Simulation summary

LuCuAs2 (P4/nmm); PBEsol; E_form -0.79 eV atom⁻¹
VH4O2Cl2 (C2/m), neutral chlorine self-interstitial (Cl_i), 45 atoms/cell; TASK (remark: not the ground state); computed widest DOS gap near the Fermi level E_F 1.813 eV; computed E_gap (HOMO-LUMO) 0.000 eV
SiSbSe3 (R-3); HSE06+D3; V/N 26.7 Å^3/atom
SrPtH4 (Immm), neutral missing platinum atom (V_Pt), 36 atoms/cell; HSE06; computed widest DOS gap near the Fermi level E_F 2.751 eV; computed E_gap (HOMO-LUMO) 0.000 eV
AgAuPdSn (F-43m); PET-OMat-S (machine-learned potential); Voigt–Reuss–Hill shear modulus 14.46 GPa; Young's modulus (Voigt–Reuss–Hill average) 41.45 GPa; C11 105.9 GPa; C12 101.4 GPa; C44 38.16 GPa; Poisson's ratio from the Hill-averaged bulk and shear moduli 0.433
Y4Se3O2 (C2/m), tellurium-on-selenium substitution (Te_Se) (6-fold site), 1-in-9 replacement; HSE06; D(E) averaged from about 0.4 eV below to about 0.4 eV above E_F 0.274 states/eV per atom
Zr2Ta2MoC5 (Cm), niobium-on-tantalum substitution (Nb_Ta) (site 1 of 2), 1-in-6 replacement; HSE06; energy of substitution 0.14 eV
Ca2Pt2Pd2P3 (I-4m2), (100)-oriented surface, slab thickness = 6.1 Å; PBEsol; surface energy γ 1.36 J/m2
Mg3Zn5O8 (R3m), neutral Zn vacancy (site 4 of 5), 48-atom cell; r2SCAN; net spin magnetization integrated over the cell 1.958 Bohr magnetons; largest atomic spin magnetic moment 0.375 Bohr magnetons
PbCdSeTe (R3m), arsenic-on-tellurium substitution (As_Te), 1-in-7 replacement; PET-OMAD-S (machine-learned potential); energy of substitution 1.19 eV
VCl3 (P-31m), neutral interstitial copper (Cu_i), 24 atoms/cell; MS1; computed widest DOS gap near the Fermi level E_F 1.182 eV; computed E_gap (HOMO-LUMO) 0.000 eV; vs lab value: VCl3 (R-3): band gap = 2.08 eV (film, 1 layer, 4.3 K, scanning tunnelling spectroscopy)
ordered Ba0.5Sr0.5Mg2 (F-43m), neutral missing barium atom (V_Ba), 24 atoms/cell; vdW-DF-cx; D(E) averaged from about 0.4 eV below to about 0.4 eV above E_F 0.825 states/eV per atom
RhPoBr, sheet; r2SCAN; computed widest DOS gap near the Fermi level E_F 1.326 eV; computed E_gap (HOMO-LUMO) 1.326 eV
Al2TeSe4 (I4/m); r2SCAN; lattice constant a 7.688 Å; c lattice constant 6.365 Å
Y6SbTe3S2 (C2/m), (010)-oriented surface, slab thickness = 12.3 Å; HISS; D(E) averaged from about 0.2 eV below to about 0.2 eV above E_F 0.418 states/eV per atom
Ba2GaSn6 (Fm-3m), (110)-oriented surface, slab thickness = 7.2 Å; r2SCAN; work function 3.36 eV